Calculations on α-CsSnI3 (Pm-3m) (+1% uniaxial strain along [001]) with r²SCAN yield a density of 4.282 g/cm3, a mean distance to the closest neighbouring atom of 3.383 Å, a shortest Sn–neighbor distance in the first coordination shell of 3.118 Å, a maximum distance from Sn to its first-shell neighbors of 3.153 Å and an avg. transverse strain εT of -0.114 %.
Calculations on Sr3Ni2O5 (#71) (ε_biax = -2.4% in the (100) plane) with vdW-DF2 (remark: doubtful) yield a N(E) within ~0.2 eV of EF of 0.400 states/eV per atom and a spin polarisation of the electronic states near the Fermi level of -53.21 %.
With r2SCAN+D3(BJ), we obtain for WReS2Se2 (#187) a N(E) within ~0.2 eV of EF of 0.450 states/eV per atom.
With GGA-PBE, we obtain for CsBa2AsBr2 (P-6m2) (-1.5% biaxial strain in the (0001) plane) a lattice parameter along the a axis of 4.648 Å, a unit cell dimension c of 13.22 Å, a density of 4.313 g/cm3, a mean distance to the closest neighbouring atom of 3.419 Å, a shortest As–neighbor distance in the first coordination shell of 3.254 Å and a maximum distance from As to its first-shell neighbors of 3.254 Å.
Calculations on Ba3CaMn4O12 (#164) with HSE (remark: not the ground state) yield a magnetization M of 0.60 μB per atom.
Calculations on HfSiO4 (#216) with r²SCAN (remark: doubtful) yield a harmonic mean of the directional hole effective masses of 1.984 m₀.
With GGA-PBE, we obtain for Ga3NP2 (#156) a cell volume per atom of 17.8 Å^3/atom.
Calculations on HfSSe (#10) (ε_biax = -1.5% in the (100) plane) with MACE-MPA-0+D3(BJ) (machine-learned potential) yield a lowest optical phonon frequency at Γ (imaginary shown as negative) of 53.70 cm-1.
With LAK, we obtain for fluorite-type TbH2 (remark: not the ground state) an average Fermi velocity of 0.542 10⁵ m/s, a spin polarisation of the electronic states near the Fermi level of -92.33 % and a maximum local spin moment of 5.884 Bohr magnetons. In the lab, it shows an ordered moment of 7.9 μB (for Tb, 4 K, powder neutron diffraction).
With GGA-PBEsol, we obtain for Li4GeO4 (#2) (ε_biax = -2% in the (001) plane) a calculated band gap of 4.00 eV.
With GGA-PBEsol, we obtain for a two-dimensional crystal of CuSnO2 (biaxial strain ε∥ = +0.75%) a calculated band gap of 0.00 eV.
With HSE03, we obtain for hexagonal FeSe (#194) a magnetization M of 1.97 μB per atom.
With SevenNet-0 (machine-learned potential), we obtain for VN (#216) a cell volume per atom of 10.9 Å^3/atom. Experimentally, VN (Fm-3m) has a volume of 8.79 Å³/atom (diffraction).
Calculations on HfTiW2Si4 (Pmm2) with rev-vdW-DF2 yield a N(E) within ~0.2 eV of EF of 0.461 states/eV per atom.
With SCAN, we obtain for BaSrHf2O6 (#123) ([001] axis strained uniaxially by -0.5%) a cell volume per atom of 14.0 Å^3/atom.
Calculations on In2GaAlAs4 (Pm) with GGA-PBE (remark: doubtful: the gap is so narrow that the bands may be crossed or inverted) yield a calculated band gap of 0.04 eV.
Calculations on TiW4 (#69) (ε_biax = -0.8% in the (001) plane) with GGA-PBEsol yield a lattice parameter along the a axis of 3.121 Å, a b lattice parameter of 4.442 Å, a unit cell dimension c of 22.44 Å, a density of 16.73 g/cm3, a mean distance to the closest neighbouring atom of 2.715 Å and a shortest W–neighbor distance in the first coordination shell of 2.715 Å.
Calculations on MnSbS3 (#148) (ε_biax = -1.6% in the (0001) plane) with vdW-DF-C09 yield a calculated band gap of 0.31 eV.
With rev-vdW-DF2, we obtain for Sn4C3Ge (#156) (P = 8 GPa) a volume change of -7.304 %.
Calculations on Fe7Co (Cmmm) with EAM (force field) (remark: without LO-TO splitting) yield a highest Γ-point phonon frequency of 317 cm-1.
Calculations on Ti2Mo3Co3 (#38) with WC yield a N(E) within ~0.2 eV of EF of 1.360 states/eV per atom.
With revPBE+D3, we obtain for MgBr2 (#166) a c33 of 35.51 GPa, a c44 of 9.63 GPa and a polycrystalline Poisson's ratio ν (Hill average) of 0.253.
Calculations on MgS2 (#166) with SevenNet-l3i5 (machine-learned potential) yield a cell volume per atom of 21.0 Å^3/atom.
Calculations on In2GaN3 (Pm) (-1.2% uniaxial strain along [010]) with GGA-PBEsol yield a maximum distance from Ga to its first-shell neighbors of 2.001 Å and an avg. transverse strain εT of 0.345 %.
Calculations on R8 Ge (#148) (ε_biax = -1.5% in the (11-20) plane) with GGA-PBEsol yield a unit cell dimension c of 5.772 Å, a density of 5.982 g/cm3, a mean distance to the closest neighbouring atom of 2.470 Å, a shortest Ge–neighbor distance in the first coordination shell of 2.465 Å, a maximum distance from Ge to its first-shell neighbors of 2.526 Å and an out-of-plane strain normal to (11-20) of 0.948 %. As measured, unstrained Ge (cubic, Fd-3m) has a density of 5.323 g/cm³ (298 K).
Calculations on EuGa2S2Se2 (#6) (+3% biaxial strain in (001), no Poisson relaxation) with GGA-PBE yield a magnetization M of 1.00 μB per atom.
Calculations on ordered Hf0.25Zr0.75O2 (#38) ([010] axis strained uniaxially by +0.75%) with GGA-PBE (remark: doubtful) yield a harmonic mean of the directional hole effective masses of 1.546 m₀.
Calculations on Sc4YN5 (#12) with GGA-PBE yield a mean bond length between the Y site and its 6 nearest neighbours of 2.364 Å.
Calculations on Ca2GaPb (#38) with GGA-PBEsol yield a density of 5.238 g/cm3, a mean distance to the closest neighbouring atom of 3.011 Å, a lattice parameter along the a axis of 4.385 Å, a b lattice parameter of 4.553 Å, a unit cell dimension c of 11.34 Å and a mean bond length between the Pb site and its 2 nearest neighbours of 2.829 Å.
Calculations on B2NP (Pmm2) (at 1.5 GPa) with mBJ yield a me* of 0.99 m₀.
With GGA-PBEsol, we obtain for PtH4 (#109) (ε_biax = +1% in the (001) plane) (remark: without LO-TO splitting) a highest Γ-point phonon frequency of 2286 cm-1.
Calculations on a two-dimensional crystal of ZrSn2SSe5 with GGA-PBEsol yield a calculated band gap of 0.22 eV.